With rev-vdW-DF2, we obtain for PbFCl-type barium fluoride iodide a volume per atom of 28.5 A^3/atom. In the lab, it shows a volume of 28.74 Å³/atom (diffraction).